Calculated properties

SnSi7 [Pm, #6], -1.5% biaxial strain parallel to (001) by GGA-PBE -> atomic volume 21.7 A^3/atom
Hf3Nb5C2N6 [Amm2], +2% biaxial strain in the (001) plane by r²SCAN -> atomic volume 11.5 A^3/atom
Cd5S3Se2 [R3m, #160], +3% biaxial strain parallel to (0001) by Stillinger-Weber (force field) -> atomic volume 27.1 A^3/atom
Ti3VO8 [P-4m2, #115], 7.5 GPa by RPBE -> atomic volume 11.2 A^3/atom
CuInW2O8 [C2/c, #15], +0.5% biaxial strain parallel to (001) by PET-OMAD-S (machine-learned potential) -> atomic volume 11.6 A^3/atom [experiment: unstrained CuInW2O8 (C2/c): volume = 11.68 Å³/atom (diffraction)]
Ag2ZnSiS4 [P-3m1, #164] by PBE+D3(BJ) -> atomic volume 18.8 A^3/atom
FeCo3 [Pm-3m] by MEAM (force field) -> atomic volume 11.3 A^3/atom
Zn2PCl [P3m1, #156], +3% biaxial strain parallel to (0001) by PBE+D3 -> atomic volume 23.3 A^3/atom
In4NSb3 [Cm, #8] by PET-MAD-S 1.6 (machine-learned potential) -> atomic volume 29.0 A^3/atom
Mo, 5 GPa by GGA-PBE -> atomic volume 15.6 A^3/atom [experiment: Mo (Im-3m) at ambient pressure: volume = 15.57 Å³/atom (diffraction)]
Li4Cl3Br [R-3m], at 2 GPa by PET-OMat-S (machine-learned potential) -> atomic volume 16.9 A^3/atom
HfGeO4 [P-4m2] by r²SCAN -> atomic volume 10.5 A^3/atom [experiment: HfGeO4 (I41/a): volume = 10.34 Å³/atom (diffraction)]
Co2FeZn [P4/mmm, #123] by MACE-MPA-0 (machine-learned potential) -> atomic volume 11.9 A^3/atom
Ta3Ir2Co6Al [Cm, #8] by r²SCAN -> atomic volume 13.1 A^3/atom
NbSSe [R3m, #160] by vdW-DF-C09 -> atomic volume 19.9 A^3/atom
LiBiHfTiO6 [F-43m] by PET-OMat-S (machine-learned potential) -> atomic volume 12.7 A^3/atom